First-principles data

Co3InO6 (R3) by WC (remark: doubtful: it includes the strain energy of another functional's geometry) → ΔE_f -1.2 eV per atom
CaMnPb (P4/nmm) by PBEsol (remark: not the ground state) → magnetization M 1.3 μB per atom
sodium perrhenate (NaReO4) (I41/a) by mBJ → effective mass of electrons 6.09 mₑ
TiTaWSi6 (P2) by SCAN → average DOS within approximately ±0.2 eV of the Fermi level 0.321 states/eV per atom
PZT 50/50 (Pb2ZrTiO6) (R3m) by LDA (remark: doubtful: it includes the strain energy of another functional's geometry) → ΔE_f -2.7 eV per atom
NaVSeS (P-6m2) by LDA → lowest ω_opt(Γ) (< 0 if imaginary) 53.28 cm⁻¹
zinc-blende indium nitride by GFN1-xTB (tight binding) → V/N 17 Å^3/atom; vs measured: InN (P63mc): volume = 15.39 Å³/atom (diffraction)
Ge5Sn3 (P3m1), -3% equibiaxial strain in (11-20) by GFN1-xTB (tight binding) → total energy per atom referenced to zero strain 14.53 meV atom⁻¹, average in-plane stress (tensile positive) -2.716 GPa